As measured, MoSSe (P3m1) has a band gap of 1.96 eV (film, 1 layer, 13 K, scanning tunnelling spectroscopy). We ran AM05 on a freestanding sheet of MoSSe (P63mc, hexagonal) (1-layer) and found that its calculated energy band gap is 1.69 eV. When ordered LiTa0.5Nb0.5S3 (R3, rhombohedral) is calculated with GW (G₀W₀@PBEsol), the calculated energy band gap is 1.46 eV. We ran LDA on W3Ta2HfC6 (Pm, monoclinic) and found that its calculated energy band gap is 0.00 eV. We ran HSE06@PBE on MgIn2SnN4 (Pm) and found that its calculated energy band gap is 1.01 eV.